GGA-PBEsol predicts that AlGaIn2Sb4 in Amm2, #38 (-0.5% (001) biaxial strain) has a calculated band gap of 0.00 eV.
HSE predicts that Bi2SrO6 in P-31m, #162 has a calculated band gap of 2.87 eV. Measurements on Bi2SrO6 (P-31m) find an optical gap of 1.93 eV (diffuse reflectance).
B3PW91 gives Al5P2As3 in I-4m2, #119 a calculated band gap of 2.58 eV.
HSEsol gives Zn2Si2P3Sb in C2, #5 a calculated band gap of 1.46 eV.
r²SCAN gives schneiderhöhnite (Fe4As5O13) (remark: not the ground state; doubtful: the gap is so narrow that the bands may be crossed or inverted) a calculated band gap of 0.03 eV.
LDA predicts that AgAuZr in I4mm, #107 has a calculated band gap of 0.00 eV.
HSE06+D3 gives CTe2 in Cmce, #64 (P = 0.5 GPa) a calculated band gap of 1.06 eV.
HISS gives Ta2Si in I4/mcm, #140 (uniaxial strain ε = -1.6% along [100]) a calculated band gap of 0.00 eV. Experimentally, unstrained Ta2Si (I4/mcm) has a band gap of 0 eV (metallic, no gap).
MN12-SX gives Mg2AgGaSeO3 in Cm a calculated band gap of 2.08 eV.
HSE gives CuCdAlTe3 in Cm a calculated band gap of 1.47 eV.
rSCAN predicts that NbZrSc6 in Pmm2, #25 has a calculated band gap of 0.00 eV.
r²SCAN predicts that Cu5Co in P2/m, #10 has a calculated band gap of 0.00 eV.
HSE06+D3(BJ) gives C3H6N8O in P2_1/c, #14 a calculated band gap of 4.41 eV.
GGA-PBEsol gives TaAg8 in I4/mmm (-0.8% biaxial strain in the (001) plane) a calculated band gap of 0.00 eV.
GGA-PBEsol predicts that SnHf2SiO8 in Cmm2, #35 has a calculated band gap of 2.90 eV.
HISS gives beta-SnSe (P = 0.5 GPa) a calculated band gap of 0.56 eV. Measurements on SnSe (orthorhombic distorted rock salt) at ambient pressure find a band gap of 0.9 eV (300 K, indirect).
HSE predicts that InGeP in R3m, #160 (cell parameters taken from NaGeP) has a calculated band gap of 0.00 eV.
HSE gives LiAg2PSe4 in I-4 a calculated band gap of 1.94 eV.
GW (G₀W₀@r2SCAN) predicts that BiBa2Li2Sb in Imma, #74 (+2% (001) biaxial strain) has a calculated band gap of 0.91 eV.
HSE predicts that Cu3AsS4 in P-43m (-0.8% biaxial strain in the (001) plane) has a calculated band gap of 0.00 eV. When unstrained Cu3AsS4 (Pmn21) is measured, the band gap is 1.24 eV.
r2SCAN+D3(BJ) predicts that C2H3AgClN in P2_1/m, #11 (P = 0.5 GPa) has a calculated band gap of 3.41 eV.
SCAN predicts that In3Al3Rh2 in Pmc2_1, #26 (P = 6 GPa) has a calculated band gap of 0.00 eV.
rev-vdW-DF2 predicts that Ge2Se3 in R-3 has a calculated band gap of 0.00 eV. Measurements on Ge2Se3 (amorphous) find an optical gap of 1.8 eV.
HSE gives HgCuAgGeS4 in I-4, #82 (uniaxial strain ε = -2% along [100]) a calculated band gap of 1.15 eV.